As measured, undoped AgAlO2 (Pna21) has a band gap of 2.8 eV (powder). Calculations on nickel incorporated on the silver sublattice in 2H delafossite AgAlO2 (1 out of 8) with LC-ωPBE yield a calculated largest energy gap near the Fermi level of 6.921 eV, a calculated electronic gap between occupied and empty levels of 6.921 eV, a net spin magnetization integrated over the cell of 1 μ_B and a largest local spin magnetic moment μ_spin of 0.838 μ_B.

With DFT (PBEsol), we obtain for platinum incorporated on the vanadium sublattice (site 3 of 4) in SrV4O10 (space group No. 2) (1 out of 8) a calculated largest energy gap near the Fermi level of 1.144 eV and a calculated electronic gap between occupied and empty levels of 0.274 eV.

Calculations on CsAlCl4 (space group No. 62) with HSE06 hybrid DFT yield a calculated largest energy gap near the Fermi level of 6.815 eV and a calculated electronic gap between occupied and empty levels of 6.815 eV.

When Cd0.4Zn0.6O (alloy, wurtzite, P63mc) is measured, the optical gap is 2.95 eV (direct, electrodeposited polycrystalline film, optical transmission). Calculations on In substituting for Cd in Cd2Zn3O5 (space group R-3m) (1 in 8) with r2SCAN+D4 yield a calculated largest energy gap near the Fermi level of 0.532 eV and a calculated electronic gap between occupied and empty levels of 0.000 eV.

As measured, undoped CuAlSe2 (chalcopyrite, I-42d) has a band gap of 2.67 eV. With HSE06 hybrid DFT, we obtain for mercury incorporated on the aluminum sublattice in chalcopyrite CuAlSe2 (space group No. 122) (1 out of 8) a calculated largest energy gap near the Fermi level of 1.942 eV and a calculated electronic gap between occupied and empty levels of 0.000 eV.

Calculations on P substituting for As (site 2 of 5) in BeAs2 (space group C2/c) (1 in 16) with HSE06 hybrid DFT yield a calculated largest energy gap near the Fermi level of 1.069 eV and a calculated electronic gap between occupied and empty levels of 1.069 eV.

Calculations on a neutral magnesium vacancy defect in Ba2MgSeO6 (space group No. 225) (40-atom supercell) with HSE06 hybrid DFT (remark: doubtful: the moment doesn't fit the electron count, so bands are partly filled on this k-mesh) yield a calculated largest energy gap near the Fermi level of 3.019 eV, a calculated electronic gap between occupied and empty levels of 0.000 eV, a net spin magnetization integrated over the cell of 1 μ_B and a largest local spin magnetic moment μ_spin of 0.072 μ_B.

With rSCAN, we obtain for a neutral iridium vacancy defect (site 2 of 3) in K3Ir2O6 (space group No. 148) (44-atom supercell) a calculated largest energy gap near the Fermi level of 0.455 eV and a calculated electronic gap between occupied and empty levels of 0.455 eV.